Calculated properties

With r2SCAN meta-GGA, we obtain for orthorhombic NaTiO(PO₄) (Pnma) a density of 3.26 g/cm³, an energy above competing phases of 21 meV/atom and a cohesive energy of 5.70 eV/atom. Calculations on delafossite AgScO₂ (R-3m) (carriers: electrons) with PBEsol, with HSE06's band energies yield an electron mobility from full matrix elements, along the best axis of 170 cm²/(V s), an electron mobility in the basal plane, where the crystal is tetragonal, trigonal or hexagonal of 56 cm²/(V s), an electron mobility along c of 170 cm²/(V s), a weighted electron mobility, the mobility times the density-of-states mass to the power 3/2 of 64 cm²/(V s), a momentum relaxation time of electrons of 33 fs and a size of the Seebeck coefficient with 10¹⁸ electrons per cm³, by that model of 410 μV/K. Calculations on monoclinic Pt₂SnO₆ (Pm) (temperature: 300) with Boltzmann equation in the hybrid HSE06 yield a mean lattice thermal conductivity at 300 K by the Boltzmann equation in HSE06 of 51.88 W/(m K), a lattice thermal conductivity in HSE06 at 300 K in the worst direction of 6.87 W/(m K), a ratio of the lattice thermal conductivity in HSE06 at 300 K in the best direction to that in the worst of 16.8, a mean width of the phonons, as a share of their frequency, in HSE06 at 300 K of 0.4 % and a share of the lattice thermal conductivity that is tunnelling between modes at 300 K by the Boltzmann equation in HSE06 of 0.39 %. Calculations on tetragonal BaAuO₂ (P4/mmm) (pH: 7) with a Pourbaix diagram (r²SCAN, with tabulated energies of ions and oxides) yield a driving force to decompose in water at pH 7 and 1.23 V of 0.59 eV per atom, a share of its atoms other than O and H that dissolve or leave as gas at pH 7 and 1.23 V of 50 % and a volume of the solids with oxygen that it turns into at pH 7 and 1.23 V, over its own of 0.0. With Boltzmann equation in r²SCAN, we obtain for α-GaN (temperature: 300) a mean lattice thermal conductivity at 300 K by the Boltzmann equation in r2SCAN of 230.40 W/(m K), a lattice thermal conductivity in r2SCAN at 300 K in the worst direction of 229.8 W/(m K), a ratio of the best direction's lattice thermal conductivity to the worst's at 300 K by the Boltzmann equation in r2SCAN of 1.01, a mean width of the phonons, as a share of their frequency, at 300 K by the Boltzmann equation in r2SCAN of 0.17 % and a share of the lattice thermal conductivity that is tunnelling between modes at 300 K by the Boltzmann equation in r2SCAN of 0.02 %. Measurements on it find a thermal conductivity of 2.3 W/(cm K) (wurtzite, 298 K). With r2SCAN meta-GGA, we obtain for tetragonal HfIr₃H (P4/mmm) a shear modulus of 185 GPa and a Young's modulus of 459 GPa. Calculations on the hexagonal SrCu₂Al(11-24) surface (P6₃/mmc) with DFT (PBEsol) yield a surface energy of 1.07 J/m2. Calculations on cubic Li₂MgGa (F-43m) with r2SCAN meta-GGA yield a resistivity at 300 K of a square wire 8 nm wide in r2SCAN of 22.8 μΩ cm and a product of density and phonon-limited resistivity at 300 K of 23.6 μΩ cm g/cm³. With r2SCAN meta-GGA, we obtain for cubic RbK₃PbGe₃ (P-43n) (temperature: 300) a lattice thermal conductivity in its best direction at 300 K by the Boltzmann equation in r2SCAN of 0.26 W/(m K), a mean lattice thermal conductivity with one isotope of each element at 300 K by the Boltzmann equation in r2SCAN of 0.26 W/(m K), a share of the heat-carrying phonons' scattering that is by four-phonon collisions at 300 K by the Boltzmann equation in r2SCAN of 8.9 %, a free path beyond which half of the heat is carried at 300 K by the Boltzmann equation in r2SCAN of 20.7 nm, a lattice thermal conductivity along a at 300 K by the Boltzmann equation in r2SCAN of 0.26 W/(m K) and a lattice thermal conductivity along b at 300 K by the Boltzmann equation in r2SCAN of 0.26 W/(m K). With HSE06+D3, we obtain for trigonal HgIn₂GaS₃ (P-3m1) a theoretical band gap of 0.12 eV. With Boltzmann equation in r²SCAN, we obtain for La₂Hf₂O₇ pyrochlore (temperature: 300) a mean lattice thermal conductivity at 300 K by the Boltzmann equation in r2SCAN of 2.95 W/(m K), a lattice thermal conductivity in its worst direction at 300 K by the Boltzmann equation in r2SCAN of 2.95 W/(m K), a ratio of the best direction's lattice thermal conductivity to the worst's at 300 K by the Boltzmann equation in r2SCAN of 1.00, a mean width of the phonons, as a share of their frequency, in r2SCAN at 300 K of 4.1 % and a share of the lattice thermal conductivity that is tunnelling between modes in r2SCAN at 300 K of 20 %. With r2SCAN meta-GGA, we obtain for cubic BaSrRuH₆ (F-43m) a shear modulus of 27 GPa and a Young's modulus of 67 GPa.